perovskite potassium nickel trifluoride, under biaxial strain of -0.75% in the (001) plane by GGA-PBE (remark: not the ground state) -> calculated energy band gap 0.65 eV [observed: unstrained KNiF3 (cubic perovskite, Pm-3m): band gap = 6.2 eV (approximate value)]
ScTlF₄ (space group P4/mmm), +3% [001] uniaxial strain by PBE0 -> calculated energy band gap 6.66 eV
ferroelectric lithium niobate (space group R3c), initial symmetry R3c by r²SCAN (remark: doubtful: it includes the strain energy of another functional's geometry) -> structural energy difference relative to the R3̄ form -31.42 meV/atom
cubic zirconium dioxide (space group Fm3̄m) by GGA-PBE -> compression modulus 236 GPa [observed: ZrO2 (cubic, Fm-3m): bulk modulus = 239 GPa (film, nanostructure, nanocrystalline, 5-10 nm grains, stabilizer-free, derived from indentation, nanoindentation)]
ZrSnO₃ (space group P4mm) by GGA-PBEsol -> hole conductivity effective mass (directional harmonic mean) 0.518 mₑ
ordered ZrS₁.₅Se₀.₅ (space group P3̄m1) by DFT-LDA (remark: doubtful: the gap is so narrow that the bands may be inverted) -> hole conductivity effective mass (directional harmonic mean) 0.269 mₑ
NiPt₂Re (space group P4/mmm) by GGA-PBE -> near-Fermi-level density of states (DOS, window half-width ≈ 0.2 eV) 1.478 states/eV per atom
hexagonal chromium disilicide by GGA-PBEsol -> mean atomic volume 11.6 Å^3/atom [observed: volume = 12.02 Å³/atom (diffraction)]